DFT results

| Compound | Symmetry | System | lab value | Functional | Remark | Calculated energy band gap [eV] |
|---|---|---|---|---|---|---|
| Pb2Zn6Se4Te3S | Fmm2 | - | - | WC | - | 1.07 |
| Mg2GeSn3O6 | Cm | - | - | hybrid DFT (HSE06) | - | 2.10 |
| MgCdPbHgSe4 | I-4 | at 3 GPa | - | PBE0 | - | 2.31 |
| Na₂ZnBr₄ | Cmmm | -1% biaxial strain in the (001) plane | - | hybrid DFT (HSE06) | - | 4.50 |
| Mg₃SnSi₂O₈ | C2/m | - | - | DD-RSH-CAM | - | 4.36 |
| PbCdSTe | R3m | at 1 GPa | - | M06-2X | - | 3.12 |
| CoAgInBi | Pmn21 | -0.75% uniaxial strain along [100] | - | DFT (r2SCAN) | - | 0.00 |
| GaAl2Sb3 | P3m1 | - | - | DFT (PBEsol) | - | 0.44 |
| C₂₀H₁₀N₂ | P1̄ | - | - | RS-DDH | - | 2.30 |
| infinite-layer LaNiO₂ | - | at 10 GPa | - | PBEsol+U | - | 0.00 |
| Y₄HfZr₃O₁₄ | R3̄m | - | - | LAK | - | 3.63 |
| HfSnSe₂Te₂ | Pm | -3% biaxial strain in the (001) plane, other dimensions held | - | rev-vdW-DF2 | - | 0.00 |
| PtV2S6 | C2/m | +2% uniaxial strain along [010] | - | HSE06+D3(BJ) | - | 0.00 |
| Al6Se5S | P3m1 | - | - | rev-vdW-DF2 | - | 1.18 |
| Mn2Ag2AsS6 | C2/m | spins alternating (001) planes | - | hybrid DFT (HSE06) | - | 0.00 |
| Lu2Si2O7 | Fd-3m | on the lattice of Sc2Si2O7 | unstrained Lu2Si2O7 (C2/m): optical gap 7.15 eV (10 K, exciton peak in synchrotron VUV luminescence excitation) | B3LYP | - | 7.43 |
| Fe₃Co₃Ni₄ | P3m1 | - | - | hybrid DFT (HSE06) | - | 0.00 |
| Ba₄Ge₃O₁₀ | I4/mmm | - | - | hybrid DFT (HSE06) | - | 1.99 |
| ZnAl₂B₆ | P6/mmm | P6/mmm order with 50% unlike pairs | - | hybrid DFT (HSE06) | - | 0.00 |
| titanium orthosilicate (TiSiO₄) | Pmmm | -1% biaxial strain in the (001) plane | - | DFT (PBEsol) | - | 1.22 |
| SbSe₂ | C2/m | - | - | rev-vdW-DF2 | - | 0.49 |
| Cd₃Ag₂Zn₂P₄ | P3̄m1 | - | - | v2-sregTM | - | 0.00 |
| Sr3CaSe4 | Pm-3m | +2.25% shear strain between [110] and [001] | - | DFT-LDA | - | 2.08 |
| C26H12Br4GaS14 | P21/m | - | - | HSE06+D3(BJ) | - | 0.00 |
| CoPdGe₂Si₂ | R3̄m | on the lattice of RuPdGe2Si2 | - | r²SCAN-L | - | 0.00 |
| Ta₃Cr₇FeAl | P3m1 | - | - | hybrid DFT (HSE06) | - | 0.00 |
| AuVS₂ | R3̄m | at 15 GPa | - | AM05 | - | 0.00 |
| In₂Ga₅PSb₆ | R3m | - | - | BLYP | - | 0.00 |
| Hf₄TiSSe₉ | P3m1 | - | - | hybrid DFT (HSE06) | - | 0.81 |
| Zr2Pt2S6TeSe | P1 | - | - | rVV10 | doubtful: the gap is so narrow that the bands may be crossed or inverted | 0.09 |
| AgVF₆ | R3̄ | - | - | HSE12 | - | 3.18 |
| antiperovskite FeCo₃N | - | -1.2% uniaxial strain along [110] | - | DFT-LDA | - | 0.00 |